DFT results

Bi2RuFeO6 (space group C2/m), at 3 GPa | r2SCAN | lattice parameter a: 5.852 Å | unit cell dimension b: 5.406 Å | unit-cell edge length c: 7.857 Å | ρ: 8.965 g/cm^3 | average distance from each atom to its closest neighbor: 2.021 Å | minimum first-shell coordination distance d$_{min}$ of Fe: 1.960 Å
Cd2SSe (space group P3m1) | MACE-MPA-0 (machine-learned potential) | Voigt–Reuss–Hill shear modulus: 13.86 GPa | Young's modulus (Voigt–Reuss–Hill average): 37.63 GPa | c$_{11}$: 62.15 GPa | c$_{12}$: 37.08 GPa | c$_{13}$: 30.27 GPa | c$_{33}$: 78.34 GPa
W$_2$GeSi$_3$ (space group C2/m), ε = +1.5% along [100], all other strain components zero | PBEsol | average distance from each atom to its closest neighbor: 2.624 Å | minimum first-shell coordination distance d$_{min}$ of W: 2.616 Å | maximum distance from W to its first-shell neighbors: 2.695 Å
GeMo2SnTe6 (space group R3) | rev-vdW-DF2 | volume: 29.0 A^3/atom
CdF2 (space group P42/mnm) | PET-MAD-S 1.6+D3(BJ) (machine-learned potential) | volume: 15.1 A^3/atom [experiment: CdF2 (Fm-3m): volume = 13.03 Å³/atom (diffraction)]
Li$_3$SbO$_4$ (space group I4/mmm), +2.4% biaxial strain parallel to (001), zero out-of-plane strain | vdW-DF-cx | calculated minimum direct energy gap: 1.546 eV
B4 MgS, +0.8% biaxial strain parallel to (0001) | PBEsol | static k value: 6.8 [experiment: unstrained MgS (rock salt, Fm-3m): static permittivity = 11]
W$_3$CrO$_{12}$ (space group Pmm2) | r2SCAN | volume: 13.6 A^3/atom
MoTe$_2$, atomically thin sheet, in-plane strain: +3%, biaxial | PBEsol | work function Φ: 4.71 eV
BaFCl (space group P4/nmm), -1% biaxial strain in the (100) plane | PBEsol | unit-cell edge length c: 7.086 Å | ρ: 4.777 g/cm^3 | average distance from each atom to its closest neighbor: 2.779 Å | minimum first-shell coordination distance d$_{min}$ of F: 2.601 Å | maximum distance from F to its first-shell neighbors: 2.628 Å | out-of-plane strain ε$_⊥$ for the (100) orientation: 0.858 % [experiment: unstrained BaFCl (tetragonal, P4/nmm): density = 4.51 g/cm³ (291 K); unstrained BaFCl (PbFCl type, P4/nmm): c = 7.225 Å]
RuNbN$_2$ (space group P2/m) | PET-OMat-S (machine-learned potential) | volume: 10.4 A^3/atom
CrPS$_4$, atomically thin sheet | LDA | largest local spin magnetic moment μ$_{spin}$: 3.076 μ_B